rhombohedral Br₇Ga₄ in #166 by SCAN (remark: doubtful: it includes the strain energy of another functional's geometry) -> formation enthalpy -0.8 eV per atom
gray As in #166 by DFT-PBEsol -> ρ 5.965 g/cm3, average nearest-neighbor distance 2.532 Å, unit cell dimension a 3.782 Å, lattice constant c 10.10 Å, mean distance between the arsenic site and the 6 closest atoms 2.776 Å [experiment: density = 5.72 g/cm³ (A7, 298 K), a = 3.76, c = 10.555 Å (arsenic structure, 299 K, X-ray diffraction)]
Sr2VSnS6 in P-3m1, at 6 GPa by DFT-HSE06 -> net spin moment 0.1 μB/atom
SnPtTe4, sheet by HSEsol -> ionization energy 5.1 eV
orthorhombic Hf₂NbO₈Zr in #25, uniaxial strain ∥ [100]: +1% by DFT-r2SCAN (remark: doubtful) -> N(E) within ~0.4 eV of E_F 0.255 states/eV per atom
monoclinic FeMnPd₃Pt₃ in #10, lattice parameters set to MnFePd₃Ni₃ values by DFT (LDA) -> net spin moment 1.0 μB/atom
vacancy-ordered double perovskite Br₆Cs₂Pt in #225 by optB88-vdW -> cell volume per atom 34 Å3/atom
B2 RuZr in #221 by DFT-PBE -> unit cell dimension a 3.270 Å, ρ 9.135 g/cm3, average nearest-neighbor distance 2.832 Å [experiment: a = 3.253 Å (diffraction)]
monoclinic ordered Ge₀.₄Si₀.₆ in #8, -2% (010) biaxial strain by Tersoff (force field) -> ΔE vs. the undeformed cell 10.49 meV atom⁻¹, average in-plane stress (σ_xx + σ_yy)/2 (tensile > 0) -4.090 GPa
Ba2TiNbO6 in P4/mmm by DFT-PBE -> formation enthalpy -3.0 eV per atom
SrCdZnAs2 in P3m1 by DFT-PBEsol -> unit cell dimension a 4.320 Å, lattice constant c 7.270 Å, ρ 5.869 g/cm3, average nearest-neighbor distance 2.722 Å, d_min(Sr–first shell) 3.117 Å, largest Sr–ligand distance in the first coordination shell 3.122 Å
HfTi3Si2Ge2 in Pm by DFT-PBEsol -> cell volume per atom 16 Å3/atom
W7Co in Im-3m by MACE-MPA-0 (machine-learned potential) -> lowest zone-center optical phonon frequency (negative if imaginary) 93.71 cm⁻¹
fluorite-type Cl₂Sr in #225 by GW (G0W0@PBE) -> calculated smallest valence-to-conduction band gap at the same k-point 7.958 eV [experiment: band gap = 7.5 eV]
GeBiGaSe4, sheet by DFT-PBE -> conduction band minimum below the vacuum level 4.7 eV
monoclinic ordered Sn₀.₅Ge₁.₅SiN₄ in #6, strained +4.5% in shear between [010] and [001] by DFT-PBE -> electron band mass 0.29 m_0